Calculated properties

- Hf3 O8 Si1 (space group #121): DFT (r2SCAN) highest mode slope 3.6 cm-1/GPa, highest mode Gruneisen parameter 0.99, least Gruneisen parameter of modes from 50 cm-1 -0.28, bulk modulus 238 GPa
- As2 Ba1 Ni2 O8 (space group #148): r2SCAN+U highest mode slope 5.4 cm-1/GPa, highest mode Gruneisen parameter 0.34, least Gruneisen parameter of modes from 50 cm-1 0.02, bulk modulus 57 GPa
- stibnite antimony trisulfide (space group #62): r2SCAN+rVV10 highest mode slope -0.8 cm-1/GPa, highest mode Gruneisen parameter -0.06, least Gruneisen parameter of modes from 50 cm-1 -0.4, bulk modulus 25 GPa; vs measured: bulk modulus = 26.9 GPa (pressure-volume equation of state)
- LaAu (space group Pnma): DFT (r2SCAN) highest mode slope 3.6 cm-1/GPa, highest mode Gruneisen parameter 2.10, least Gruneisen parameter of modes from 50 cm-1 1.0, bulk modulus 71 GPa
- rhombohedral LaCuO3: DFT (r2SCAN) highest mode slope 6.9 cm-1/GPa, highest mode Gruneisen parameter 2.04, least Gruneisen parameter of modes from 50 cm-1 -1.18, bulk modulus 176 GPa
- manganese bismuth telluride (Bi2MnTe4) (space group #166): r2SCAN+rVV10 highest mode slope 3.0 cm-1/GPa, highest mode Gruneisen parameter 0.60, least Gruneisen parameter of modes from 50 cm-1 0.3, bulk modulus 31 GPa
- hafnium trisulfide (HfS3) (space group #11): r2SCAN+rVV10 highest mode slope -0.3 cm-1/GPa, highest mode Gruneisen parameter -0.02, least Gruneisen parameter of modes from 50 cm-1 -0.05, bulk modulus 40 GPa
- Ca1 Ge2 Ni1 (space group #63): DFT (r2SCAN) highest mode slope 6.0 cm-1/GPa, highest mode Gruneisen parameter 1.80, least Gruneisen parameter of modes from 50 cm-1 0.7, bulk modulus 83 GPa
- clinohedrite (CaZnSiO4·H2O): DFT (r2SCAN) highest mode slope -14.0 cm-1/GPa, highest mode Gruneisen parameter -0.40, least Gruneisen parameter of modes from 50 cm-1 -1.5, bulk modulus 95 GPa
- In1 Sc1 Te3 (space group #36): r2SCAN+rVV10 highest mode slope 7.1 cm-1/GPa, highest mode Gruneisen parameter 0.75, least Gruneisen parameter of modes from 50 cm-1 0.3, bulk modulus 25 GPa
- D023-ZrGa3 (space group #139): DFT (r2SCAN) highest mode slope 3.8 cm-1/GPa, highest mode Gruneisen parameter 1.68, least Gruneisen parameter of modes from 50 cm-1 1.5, bulk modulus 108 GPa
- Sr3Fe2O7 (space group I4/mmm): r2SCAN+U highest mode slope 8.1 cm-1/GPa, highest mode Gruneisen parameter 2.03, least Gruneisen parameter of modes from 50 cm-1 1.0, bulk modulus 138 GPa